Simulation summary

* Pb2STe (R-3m), -0.5% biaxial strain in the (11-20) plane: GGA-PBEsol a 4.347 Å, lattice parameter c 21.21 Å, crystal density 8.202 g/cm^3, mean nearest-neighbour distance 3.014 Å, minimum first-shell coordination distance d_min of Te 3.179 Å, largest Te–ligand distance in the first coordination shell 3.188 Å
* zinc blende BN: r²SCAN a 3.610 Å, crystal density 3.505 g/cm^3, mean nearest-neighbour distance 1.563 Å, minimum first-shell coordination distance d_min of B 1.563 Å, largest B–ligand distance in the first coordination shell 1.563 Å [observed: a = 3.615 Å (zinc blende, high-pressure form), density 3.43 g/cm³ (c-BN, diamond-like)]
* W5Mo2C7 (Cm), +2.4% uniaxial strain along [001]: r²SCAN a 7.553 Å, cell length b 2.896 Å, lattice parameter c 13.50 Å, crystal density 13.45 g/cm^3, mean nearest-neighbour distance 2.187 Å, minimum first-shell coordination distance d_min of C 2.184 Å
* W2B (I4/mcm): GGA-PBE a 5.582 Å, lattice parameter c 4.787 Å, crystal density 16.86 g/cm^3, mean nearest-neighbour distance 2.393 Å, minimum first-shell coordination distance d_min of B 2.393 Å, largest B–ligand distance in the first coordination shell 2.393 Å [observed: a = 5.564 Å (tetragonal), density 17.09 g/cm³ (tetragonal, theoretical (X-ray) density)]
* Ga8As5Sb3 (Cm): GGA-PBE a 13.90 Å, cell length b 4.196 Å, lattice parameter c 14.52 Å, crystal density 5.168 g/cm^3, mean nearest-neighbour distance 2.524 Å, conventional unit cell angle β 100.1 deg
* BaTiO3 (Amm2): GGA-PBE a 3.977 Å, cell length b 5.798 Å, lattice parameter c 5.851 Å, crystal density 5.740 g/cm^3, mean nearest-neighbour distance 2.066 Å, minimum first-shell coordination distance d_min of Ti 1.846 Å [observed: a = 3.99, b = 5.669, c = 5.682 Å (diffraction, on the paper's own axes); BaTiO3 (P4mm): density 5800 kg/m³ (literature input to plate model)]
* Mn6AlGaC2 (Fm-3m), +1.6% uniaxial strain along [111]: GGA-PBE a 7.641 Å, crystal density 6.707 g/cm^3, mean nearest-neighbour distance 2.065 Å, minimum first-shell coordination distance d_min of Al 2.683 Å, largest Al–ligand distance in the first coordination shell 2.720 Å, mean ε_trans -0.449 %
* cubic Hf3N4 (I-43d), ε_biax = -2% in the (111) plane: GGA-PBE a 6.657 Å, crystal density 13.33 g/cm^3, mean nearest-neighbour distance 2.192 Å, minimum first-shell coordination distance d_min of N 2.191 Å, largest N–ligand distance in the first coordination shell 2.589 Å, εzz (z normal to the (111) plane) 1.558 % [observed: unstrained Hf3N4 (I-43d): a = 6.701 Å (powder X-ray diffraction); unstrained Hf3N4 (cubic (c-Hf3N4), I-43d): density 13.06 g/cm³]
* tetragonal WSrO4, ε_biax = -3% in the (001) plane: r²SCAN a 5.283 Å, lattice parameter c 12.26 Å, crystal density 6.511 g/cm^3, mean nearest-neighbour distance 1.915 Å, minimum first-shell coordination distance d_min of W 1.791 Å, largest W–ligand distance in the first coordination shell 1.791 Å [observed: unstrained WSrO4 (scheelite, I41/a): a = 5.419, c = 11.955 Å (303 K, X-ray powder diffraction), density 6.354 g/cm³]
* FeCoPdCu (Pmmm), +1.5% biaxial strain in the (001) plane: GGA-PBEsol a 3.535 Å, cell length b 3.694 Å, lattice parameter c 3.750 Å, crystal density 9.655 g/cm^3, mean nearest-neighbour distance 2.556 Å, minimum first-shell coordination distance d_min of Pd 2.556 Å
* Ga4SeS3 (P3m1): PBE+D3(BJ) a 3.633 Å, lattice parameter c 15.54 Å, crystal density 4.244 g/cm^3, mean nearest-neighbour distance 2.375 Å
* SnPbCS (R3m): rev-vdW-DF2 a 3.671 Å, lattice parameter c 24.98 Å, crystal density 6.321 g/cm^3, mean nearest-neighbour distance 2.413 Å
* ZrTiCu2 (P4mm): GGA-PBEsol a 4.389 Å, lattice parameter c 9.603 Å, crystal density 7.167 g/cm^3, mean nearest-neighbour distance 2.664 Å, minimum first-shell coordination distance d_min of Cu 2.581 Å, largest Cu–ligand distance in the first coordination shell 3.241 Å
* CuCo2CrO4 (C2/m), -1% biaxial strain in the (001) plane: GGA-PBEsol a 11.36 Å, cell length b 2.819 Å, lattice parameter c 4.957 Å, crystal density 6.270 g/cm^3, mean nearest-neighbour distance 1.871 Å, minimum first-shell coordination distance d_min of Cr 1.869 Å
* OsMnVZr (F-43m): GGA-PBE a 6.199 Å, crystal density 10.80 g/cm^3, mean nearest-neighbour distance 2.684 Å
* HfTi7Si8 (Cm): r²SCAN a 10.05 Å, cell length b 7.304 Å, lattice parameter c 6.563 Å, crystal density 5.088 g/cm^3, mean nearest-neighbour distance 2.483 Å, conventional unit cell angle β 90.29 deg
* CdCs2S2O6 (R-3m): GGA-PBEsol a 5.628 Å, lattice parameter c 20.96 Å, crystal density 4.664 g/cm^3, mean nearest-neighbour distance 1.900 Å, minimum first-shell coordination distance d_min of O 1.553 Å, largest O–ligand distance in the first coordination shell 1.553 Å
* CaZn2NSb (Pmmm), at 1.5 GPa: GGA-PBEsol a 3.280 Å, cell length b 4.908 Å, lattice parameter c 5.302 Å, crystal density 5.964 g/cm^3, mean nearest-neighbour distance 2.313 Å, minimum first-shell coordination distance d_min of Ca 2.454 Å
* δ-WN (P-6m2), +2% biaxial strain in the (0001) plane: GGA-PBEsol a 2.904 Å, lattice parameter c 2.835 Å, crystal density 15.87 g/cm^3, mean nearest-neighbour distance 2.196 Å, minimum first-shell coordination distance d_min of W 2.196 Å, largest W–ligand distance in the first coordination shell 2.196 Å [observed: unstrained WN (hP2, P-6m2): a = 2.9 Å; unstrained WN (hexagonal, P-6m2): density 15940 kg/m³]
* Si5C3Ge2 (R3m), at a pressure of 10 GPa: GGA-PBEsol a 2.978 Å, lattice parameter c 49.26 Å, crystal density 4.238 g/cm^3, mean nearest-neighbour distance 2.030 Å, minimum first-shell coordination distance d_min of Ge 2.393 Å, largest Ge–ligand distance in the first coordination shell 2.978 Å
* Zr4CN3 (R-3m): GGA-PBEsol a 3.243 Å, lattice parameter c 31.77 Å, crystal density 7.212 g/cm^3, mean nearest-neighbour distance 2.285 Å, minimum first-shell coordination distance d_min of N 2.279 Å, largest N–ligand distance in the first coordination shell 2.320 Å
* RuCo2NiSi8 (Cm): GGA-PBE a 12.82 Å, cell length b 3.813 Å, lattice parameter c 6.714 Å, crystal density 5.148 g/cm^3, mean nearest-neighbour distance 2.329 Å, conventional unit cell angle β 99.19 deg
* Fe3MgNa4F12 (Im-3m): PBE+U a 8.161 Å
* MoTaS4 (P-6m2), ε_biax = -1% in the (0001) plane: PBE+D3(BJ) a 3.195 Å, lattice parameter c 12.03 Å, crystal density 6.326 g/cm^3, mean nearest-neighbour distance 2.427 Å, minimum first-shell coordination distance d_min of Ta 2.445 Å, largest Ta–ligand distance in the first coordination shell 2.445 Å